Calculated properties

When hexagonal ZrO is calculated with DFT-PBEsol, the bulk modulus K is 215 GPa.
We ran DFT-r2SCAN on Sr3SbBO3 (P6_3/mmc, hexagonal) and found that its bulk modulus K is 57 GPa.
We ran DFT-r2SCAN on YCoSn (Pnma, orthorhombic) and found that its bulk modulus K is 78 GPa.
We ran DFT-r2SCAN on Co2Ga2Ge (P-3m1, trigonal) and found that its bulk modulus K is 164 GPa.
When YAu4Si2 (Cmmm, orthorhombic) is calculated with DFT-r2SCAN, the bulk modulus K is 124 GPa.
We ran DFT-PBEsol on Ni8GaAs2 (Immm, orthorhombic) and found that its bulk modulus K is 196 GPa.
When 2H-TaS2 (treated as non-magnetic) is calculated with r2SCAN+rVV10, the bulk modulus K is 54 GPa.
When CuSb (P6_3/mmc, hexagonal) is calculated with DFT-PBEsol, the bulk modulus K is 98 GPa.
We ran r2SCAN+U on GdWO4Cl (C2/m, monoclinic) and found that its bulk modulus K is 75 GPa.
We ran DFT-r2SCAN on Tm7Ta8MnC16 (P-1, triclinic) and found that its bulk modulus K is 220 GPa.
When NbW7 (Im-3m) is calculated with DFT-r2SCAN, the bulk modulus K is 303 GPa.
We ran DFT-r2SCAN on Fe8Al3 (C2/m, monoclinic) and found that its bulk modulus K is 149 GPa.
We ran DFT-r2SCAN on Ba3RhZn3 (Cmcm, orthorhombic) and found that its bulk modulus K is 22 GPa.
We ran r2SCAN+rVV10 on CaSc4O6 (Cmcm, orthorhombic) and found that its bulk modulus K is 167 GPa.
When La2Rh4P3 (I-4m2, tetragonal) is calculated with DFT-r2SCAN, the bulk modulus K is 156 GPa.
Experiment gives SmPO4 (P21/c) a bulk modulus of 127 GPa (polycrystal). When SmPO4 (P6422) is calculated with r2SCAN+rVV10, the bulk modulus K is 110 GPa.
We ran DFT-r2SCAN on Zr7TaC8 (Fm-3m, cubic) and found that its bulk modulus K is 244 GPa.
When Zr2Cu2Ga3 (Cmcm, orthorhombic) is calculated with DFT-r2SCAN, the bulk modulus K is 130 GPa.
We ran DFT-r2SCAN on Pd2Cu3 (R-3m) and found that its bulk modulus K is 172 GPa.
We ran r2SCAN+U on Sr2Pb2CuFeO6 (Pmc21) and found that its bulk modulus K is 76 GPa.
We ran r2SCAN+rVV10 on Mg2SeS (P-4m2) and found that its bulk modulus K is 56 GPa.
We ran DFT-r2SCAN on PrMgSi2 (I4_1/amd, tetragonal) and found that its bulk modulus K is 77 GPa.
When EuAuIn2 (Cmcm, orthorhombic) is calculated with DFT-r2SCAN, the bulk modulus K is 61 GPa.
When Ca2MnIrO6 (P21/c) is calculated with DFT-r2SCAN, the bulk modulus K is 186 GPa.